Computed values

| Compound | Symmetry | System | Method | Result |
|---|---|---|---|---|
| (101)-oriented PtHo surface | Pnma, No. 62 | - | DFT-r2SCAN | vacuum work function 2.8 eV |
| Al$_6$Sr$_4$O$_{13}$ | I-43m, No. 217 | - | r2SCAN+rVV10 | magnetic moment per atom 0.0 Bohr magnetons per atom |
| YSmGe$_2$ | Pmn2$_1$, No. 31 | - | DFT-PBEsol | E$_{form}$ -0.9 eV per atom |
| CdSmRaPSe$_2$ | Pnma, No. 62 | - | r2SCAN+rVV10 | D$_{calc}$ 6.61 g/cm³; E$_{compound}$ − E$_{competing}$ phases 38 meV/atom |
| Tl3PbRu4O14 | R-3m | - | DFT-r2SCAN | E$_{form}$ -1.1 eV per atom |
| (10-10)-oriented Ta$_5$MgN$_6$ surface | P6$_3$/mmc, No. 194 | - | DFT-r2SCAN | surface energy γ 2.5 J/m² |
| Ba7Ti32TeO72 | Amm2 | gap: HSE06 | the Bethe-Salpeter equation (on r2SCAN's bands) | E$_b$^BSE (lowest singlet exciton) 0.589 eV; E(S$_1$) − E(T$_1$) 6.4 meV |
| ZnSeO$_3$ (zinc selenite) | Pnma, No. 62 | - | derived from HSE06, and from the study of self-trapping (r2SCAN, with the carrier's self-interaction removed), with any spin-orbit correction | computed energy gap, corrected for any spin-orbit coupling, minus the depth of the self-trapped hole (STH) state measured from the VBM 3.76 eV |
| Rh$_3$Mg$_2$Sb$_2$ | R3m, No. 160 | - | r2SCAN+rVV10 | magnetic moment per atom 0.0 Bohr magnetons per atom |
| (10-11)-oriented Nd$_2$La$_3$Ge$_3$ surface | P6$_3$/mcm, No. 193 | - | DFT-r2SCAN | surface energy γ 0.9 J/m² |
| GaAsO3 | P6322 | - | DFT-r2SCAN | energy barrier for interlayer sliding 0.91 meV/Å²; interlayer sliding barrier (at the harder gap if there are two) 0.91 meV/Å² |
| CaLu2O4 | Pnma | - | an estimate of Ce³⁺'s light (PBEsol ΔSCF and a learned potential's force constants) | estimated Ce³⁺ Stokes shift 0.45 eV; est. emission FWHM per band (Ce³⁺ doublet, 300 K) 266 meV |